scandium monosulfide [No. 187], fixed ScSe cell / DFT (PBEsol) / calculated band gap 0.0 eV [experimental value: unstrained ScS (Fm-3m): band gap = 0 eV (metallic, no gap)]
GaIn3As2P2 [No. 25] / PET-OMAD-S (machine-learned potential) / mean κ_lat (T = 300 K) 18.41 W/m·K / κl,avg (300 K, no isotope scattering) 18.47 W/m·K
platinum germanide (Pt2Ge) [No. 139] / DFT (r2SCAN) / formation energy per atom -0.4 eV per atom
Nb2PtNi intermetallic [No. 123] / DFT (r2SCAN) / atomic volume 15 Å³ per atom